Simulation summary

Compound; Symmetry; System; experiment; Theory; Result
IrNi3GeSi3; Pm; -; -; DFT (PBEsol); "calculated density 8.511 g/cm3; mean nearest-neighbour (NN) spacing 2.316 Å; lattice parameter a 5.235 Å; b-axis lattice constant 3.369 Å; cell length c 5.809 Å; cell angle beta (conventional cell) 90.13 deg"
ZnAl7; R-3m; -; -; DFT-LDA; "calculated density 3.399 g/cm3; mean nearest-neighbour (NN) spacing 2.773 Å; lattice parameter a 2.813 Å; cell length c 54.36 Å; average distance from the Zn site to its 12 nearest neighbors 2.762 Å"
CsCaBr3 (caesium calcium bromide); P6_3/mmc; -; CsCaBr3 (Pm-3m): density 3.72 g/cm³ (Eu2+-doped); DFT (PBEsol); "calculated density 3.774 g/cm3; mean nearest-neighbour (NN) spacing 3.053 Å; lattice parameter a 7.709 Å; cell length c 7.056 Å; average distance from the Ca site to its 6 nearest neighbors 2.853 Å"
PbSi4Ge5; Cm; -; -; DFT (PBEsol); "calculated density 4.940 g/cm3; mean nearest-neighbour (NN) spacing 2.419 Å; lattice parameter a 20.91 Å; b-axis lattice constant 4.004 Å; cell length c 5.695 Å; cell angle beta (conventional cell) 105.7 deg"
ZrSe2; P-3m1; -; density 5.48 g/cm³ (hexagonal), a = 3.766, c = 6.15 Å; PBE+D3(BJ); "calculated density 5.662 g/cm3; mean nearest-neighbour (NN) spacing 2.686 Å; lattice parameter a 3.739 Å; cell length c 6.036 Å; average distance from the Zr site to its 6 nearest neighbors 2.686 Å"
Ge5C; P3m1; -; -; DFT (r2SCAN); "calculated density 5.402 g/cm3; mean nearest-neighbour (NN) spacing 2.226 Å; lattice parameter a 3.780 Å; cell length c 9.320 Å; average distance from the C site to its 4 nearest neighbors 2.191 Å"
ordered Mg0.625Cd0.375S; P-42m; -; -; DFT (PBEsol); "calculated density 3.181 g/cm3; mean nearest-neighbour (NN) spacing 2.460 Å; lattice parameter a 5.727 Å; cell length c 11.38 Å"
CdSn5O6; Pm; at 2.5 GPa; -; r²SCAN+D3(BJ); "calculated density 7.052 g/cm3; mean nearest-neighbour (NN) spacing 2.161 Å; average distance from the Cd site to its 3 nearest neighbors 2.229 Å"
Al2PAs; R3m; -; -; DFT (r2SCAN); "calculated density 3.067 g/cm3; mean nearest-neighbour (NN) spacing 2.392 Å; lattice parameter a 3.940 Å; cell length c 19.31 Å; minimum distance from Al to any other atom 2.371 Å"
CaSc2NbO6; R32; -; -; DFT (PBEsol); "calculated density 4.367 g/cm3; mean nearest-neighbour (NN) spacing 1.985 Å; lattice parameter a 5.580 Å; cell length c 13.49 Å; average distance from the Ca site to its 3 nearest neighbors 2.200 Å"
Li2CuO2; C2/m; -; Li2CuO2 (Immm): density 3.68 g/cm³ (single crystal, X-ray diffraction); DFT-LDA; "calculated density 3.929 g/cm3; mean nearest-neighbour (NN) spacing 1.865 Å; lattice parameter a 4.701 Å; b-axis lattice constant 8.535 Å; cell length c 4.720 Å; cell angle beta (conventional cell) 102.4 deg"
CuCrTiSe4; Ima2; -; CuCrTiSe4 (spinel, Fd-3m): density 5.575 g/cm³ (X-ray density); DFT (PBEsol); "calculated density 5.766 g/cm3; mean nearest-neighbour (NN) spacing 2.382 Å; lattice parameter a 7.434 Å; b-axis lattice constant 10.31 Å; cell length c 7.205 Å; average distance from the Se site to its 4 nearest neighbors 2.484 Å"
rock-salt tin monotelluride; -; +0.8% uniaxial strain along [110]; unstrained SnTe (Fm-3m): density 6.445 g/cm³ (single crystal, 300 K); DFT (r2SCAN); "calculated density 6.292 g/cm3; mean nearest-neighbour (NN) spacing 3.187 Å; shortest Sn nearest-neighbour distance 3.187 Å; longest Sn–neighbour distance in the first coordination sphere 3.194 Å; mean lateral strain ε_lat -0.229 %"
HfZrNbSe6; P3m1; -; -; PBE+D3(BJ); "calculated density 6.721 g/cm3; mean nearest-neighbour (NN) spacing 2.649 Å; lattice parameter a 3.626 Å; cell length c 18.14 Å; average distance from the Se site to its 3 nearest neighbors 2.649 Å"
Cu2InScO4; P-31m; -; -; DFT (PBE); "calculated density 5.350 g/cm3; mean nearest-neighbour (NN) spacing 1.926 Å; lattice parameter a 5.713 Å; cell length c 11.56 Å"
Ca4SbI5; I4/mmm; -; -; PBE+D3(BJ); "calculated density 3.766 g/cm3; mean nearest-neighbour (NN) spacing 3.084 Å; lattice parameter a 6.230 Å; cell length c 20.83 Å; average distance from the Sb site to its 6 nearest neighbors 3.078 Å"
Ta3Cr3Ga2; Pmm2; -; -; DFT (PBE); "calculated density 11.50 g/cm3; mean nearest-neighbour (NN) spacing 2.456 Å; lattice parameter a 4.871 Å; b-axis lattice constant 5.116 Å; cell length c 4.859 Å; average distance from the Ta site to its 14 nearest neighbors 2.867 Å"
Cu2MgHfO4; P-3m1; -; -; DFT (PBE); "calculated density 6.189 g/cm3; mean nearest-neighbour (NN) spacing 1.891 Å; lattice parameter a 3.302 Å; cell length c 11.20 Å; average distance from the Mg site to its 6 nearest neighbors 2.157 Å"
ScTaO4 (scandium orthotantalate); P2_1/c; -; -; DFT (PBE); "calculated density 6.682 g/cm3; mean nearest-neighbour (NN) spacing 1.968 Å; lattice parameter a 7.451 Å; b-axis lattice constant 5.194 Å; cell length c 7.570 Å; cell angle beta (conventional cell) 100.4 deg"
SrMg2As2; P-3m1; -; -; DFT (PBEsol); "calculated density 3.859 g/cm3; mean nearest-neighbour (NN) spacing 2.770 Å; lattice parameter a 4.399 Å; cell length c 7.345 Å; average distance from the Mg site to its 4 nearest neighbors 2.681 Å"
MgYAuPb; F-43m; +2% biaxial strain in the (001) plane; -; DFT (PBE); "calculated density 8.937 g/cm3; mean nearest-neighbour (NN) spacing 3.150 Å; shortest Y nearest-neighbour distance 3.150 Å; longest Y–neighbour distance in the first coordination sphere 3.150 Å; strain perpendicular to the (001) plane -2.184 %"
BaAl2; Fd-3m; -; a = 8.702 Å; DFT (r2SCAN); "calculated density 4.122 g/cm3; mean nearest-neighbour (NN) spacing 3.182 Å; lattice parameter a 8.511 Å; average distance from the Ba site to its 16 nearest neighbors 3.568 Å"
Tl2S (thallous sulfide); P6_3/mmc; -; Tl2S (R-3): density 8.46 g/cm³ (298 K); DFT (PBEsol); "calculated density 9.488 g/cm3; mean nearest-neighbour (NN) spacing 3.099 Å; lattice parameter a 5.219 Å; cell length c 6.541 Å; mean first-shell distance at the Tl site 3.337 Å"
MgCdGa4O8; F-43m; +1% uniaxial strain along [110]; -; DFT (PBEsol); "calculated density 5.837 g/cm3; mean nearest-neighbour (NN) spacing 2.007 Å; shortest Cd nearest-neighbour distance 2.107 Å; longest Cd–neighbour distance in the first coordination sphere 2.107 Å; mean lateral strain ε_lat -0.329 %"